According to rVV10, strontium dithionate in R3, No. 146 has a c33 of 15.34 GPa, a c44 of 1.95 GPa and a Poisson's ratio ν_H in the Hill approximation of 0.316.
At the r2SCAN meta-GGA level, CSnTi3 in Pm-3m, No. 221 shows a volume of 15.1 Å³ per atom.
According to HSE06 hybrid DFT, Au5Ba2Ga(100) in I4mm, No. 107 (16.3 Å slab) (remark: doubtful: it includes the strain energy of another functional's geometry) has a surface energy γ of 0.58 J/m^2.
According to r2SCAN meta-GGA, a Ga_Sn center in La4Sb2Sn in I-42d, No. 122 (1/4 substitution) has a substitutional energy of 0.82 eV.
At the r2SCAN meta-GGA level, FeGeTa in P-62m, No. 189 shows an enthalpy of formation of -0.12 eV per atom.
Experiment gives bulk HoVO4 (I41/amd) a band gap of 3.79 eV (optical absorption). At the GGA-PBEsol level, zircon-type holmium orthovanadate(110) (7.5 Å slab) shows a calculated VBM–CBM gap of 0.58 eV.
According to MACE-MPA-0 (machine-learned potential), a Ge_Si× center (site 1 of 4) in GeN8Si4Sn in Pm, No. 6 (28-atom cell, chemical potentials of the pure elements) has an energy of formation of 2.16 eV.
At the HSE06 hybrid DFT level, the (010) surface of Tl3SeF in P21/m (4.2 Å film) shows an electron affinity of 1.96 eV.
According to r2SCAN meta-GGA, InPu in P4/mmm, No. 123 has a near-Fermi-level density of states (DOS, window half-width ≈ 0.2 eV) of 1.778 states/eV per atom, a mean Fermi speed of 2.305 10⁵ m/s, a spin polarization P close to the Fermi level of 74.91 % and a highest spin moment of any atom of 5.372 Bohr magnetons.
According to rVV10, Se6Ti2V in C2/m, No. 12 has a bulk modulus of 36 GPa.
According to HSE06 hybrid DFT, a Bi_S center in a sheet of tantalum(IV) sulfide (1/24 substitution) (remark: doubtful: the cells may differ in a second way, such as a distortion that only some of them made, so their differences needn't come from the stated change) has a workfunction of 5.20 eV.
According to DFT-LDA, the (110) surface of WTiO4 in Pmc21 (7.2 Å film) (remark: doubtful: the gap is so narrow that the bands may be crossed or inverted) has a calculated direct band gap of 0.054 eV.
According to r2SCAN meta-GGA, FeHf4Si(110) in P4/mcc, No. 124 (9.0 Å slab) has a mean nearest-neighbour distance of 2.605 Å, an extent of the slab's atomic coordinates along the surface normal of 8.393 Å and a separation of the closest pair of atoms of 2.373 Å.
According to PET-MAD-S 1.6 (machine-learned potential), a P_S center (next to 1 Ag, 3 Ba and 2 Bi) in Ag5Ba2BiS6 in C2/m, No. 12 (1/18 substitution) has a substitutional energy of 1.66 eV.
According to r2SCAN meta-GGA, Al substituting for Si in Ba2SiS4 in Ama2 (1 in 4) has a calculated largest spacing between adjacent energy levels near the Fermi level of 3.495 eV and a calculated E_LUMO − E_HOMO of 0.000 eV.
According to BEEF-vdW, a V_Hf× center (site 3 of 3) in Ga2Hf5N3 in R-3m, No. 166 (cell size N_atoms = 40) has a near-Fermi-level density of states (DOS, window half-width ≈ 0.4 eV) of 0.346 states/eV per atom.